## In2TiY2 [Immm, #71]
PBEsol+DMFT results
largest screened d-shell local moment in the paramagnetic phase: 0.727 μ_B
instantaneous d-shell moment (maximum over sites): 1.778 μ_B
m*/m_band: 1.330

## CaMg5Se6 [Cm]
GGA-PBEsol results
⟨ε∞⟩: 4.660
polarization-averaged long-wavelength refractive index: 2.159

## ZnLa [Imma, #74]
SCAN+rVV10 results
remark: doubtful: it includes the strain energy of another functional's geometry
formation energy from the elements: -0.32 eV per atom
measured: ZnLa (Pm-3m): formation enthalpy = -59.99 kJ/mol, or -0.3109 eV/atom (powder, 298 K, solution calorimetry in liquid tin)

## ZrRb2Br5I [I4mm, #107]
DD-RSH-CAM results
calculated electronic band gap: 4.88 eV

## SnZrSe2Te2 [P2/m, #10]
HSE results
remark: doubtful: it includes the strain energy of another functional's geometry
formation energy from the elements: -0.74 eV per atom

## TaV3CN [Cm]
r²SCAN results
volumetric mass density: 8.709 g/cm³
average nearest-neighbor distance ⟨dNN⟩: 2.021 Å
a: 10.46 Å
b-axis length: 2.947 Å
c-axis length: 5.073 Å
∠(a, c) of the conventional cell: 118.6 deg

## MoTa3C4 [Pmmm, #47]
SOGGA results
formation energy from the elements: -0.48 eV per atom

## InZnZr2 [Pmmm, #47]
LDA results
formation energy from the elements: -0.35 eV per atom